Calculated properties

According to PBEsol, Pb2FeTaO6 in Pmm2 (remark: not the ground state) has a density of states within about 0.2 eV of the Fermi level of 0.307 states/eV per atom, a spin polarisation near the Fermi level of -47.24 % and a largest spin moment on one atom of 3.283 μB. When Pb2FeTaO6 (alloy, R3m) is measured, the ordered moment is 3.08 μB (for Fe, 10 K, neutron powder diffraction).

At the r2SCAN level, rhombohedral Nb4AlC2 in R-3m shows a density of states within about 0.2 eV of the Fermi level of 0.476 states/eV per atom.

According to rev-vdW-DF2, cubic CoCl2 in Fm-3m (remark: not the ground state) has a largest spin moment on one atom of 2.446 μB and an energy relative to the R-3m structure of 337.0 meV/atom. Measurements on CoCl2 (rhombohedral, R-3m) find an ordered moment of 3.1 μB (for Co, neutron diffraction).

At the optPBE-vdW level, tetragonal Sc2AsSb in P4/mmm (P2/m chemical order, 67% hetero-pairs) shows a density of states within about 0.4 eV of the Fermi level of 0.168 states/eV per atom.

At the r²SCAN+D3(BJ) level, triclinic C20H10N2 in P-1 (at p = 4.5 GPa) shows a lattice constant a of 3.479 Å, a lattice constant b of 11.90 Å, a lattice constant c of 12.93 Å, a density of 1.736 g/cm³, a mean distance to the nearest neighbour of 1.168 Å and a shortest distance from H to its first shell of neighbours of 1.075 Å. As measured, C20H10N2 (P-1) has a = 3.79, b = 12.861, c = 13.503 Å (100 K, X-ray diffraction, on the paper's own axes).

According to optB88-vdW, trigonal HfZr3STe7 in P3m1 ((0001)-plane biaxial strain: +0.8%) has a density of states within about 0.4 eV of the Fermi level of 0.315 states/eV per atom.

According to r2SCAN, orthorhombic SrCuO2 (-1% uniaxial deformation along [010]) has a lattice constant a of 3.408 Å, a lattice constant b of 11.19 Å, a lattice constant c of 5.646 Å, a density of 5.653 g/cm³, a mean distance to the nearest neighbour of 2.099 Å and a shortest distance from O to its first shell of neighbours of 1.930 Å. In the lab, SrCuO2 (Cmcm) shows a = 3.58, b = 16.33, c = 3.92 Å (on the paper's own axes). In the lab, unstrained SrCuO2 (Cmcm) shows a density of 5.32 g/cm³ (single crystal, X-ray density).

At the GFN1-xTB (tight binding) level, NbPt3S3Se5 in P3m1 (+2.25% uniaxial strain along [0001], other dimensions held) (remark: doubtful: this method may have relaxed the cell to another structure than the given one) shows a density of states within about 0.4 eV of the Fermi level of 0.850 states/eV per atom, an energy relative to the unstrained cell of 5.890 meV/atom and a uniaxial stress, positive in tension of 4.382 GPa.

According to SevenNet-l3i5 (machine-learned potential), Hf3Nb3Ru4Ir2 in P4/mmm (remark: without LO-TO splitting) has a highest zone-center phonon of 152 cm-1.

At the HSE06@PBE level, trigonal In4GaAlN6 in P3 shows a theoretical smallest direct gap of 1.417 eV.

At the PBEsol level, monoclinic Rb2Ga2As2O in C2/m (same cell size and shape as Rb2In2As2O) shows a median energy of the optical transitions of 3.067 eV.

At the PBEsol level, orthorhombic Mn3PtPdNi7 in Pmmm shows a formation energy of -0.10 eV/atom.

According to AM05, LiScRhSb in F-43m has a formation energy of -0.86 eV/atom.

According to HSE06, tetragonal CuZnHgBTe4 in I-4 has a density of 6.702 g/cm³, a mean distance to the nearest neighbour of 2.440 Å, a lattice constant a of 6.055 Å, a lattice constant c of 11.50 Å and a mean distance from the Te site to its first shell of neighbours of 2.287 Å.

According to vdW-DF-C09, monoclinic Ga2IBr in C2/m (ε_biax = -2.4% in the (001) plane, all other strains zero) has a theoretical band gap of 0.51 eV.

At the MACE-MPA-0 (machine-learned potential) level, rhombohedral LaCuSbS in R-3m (remark: without LO-TO splitting) shows a highest zone-center phonon of 241 cm-1.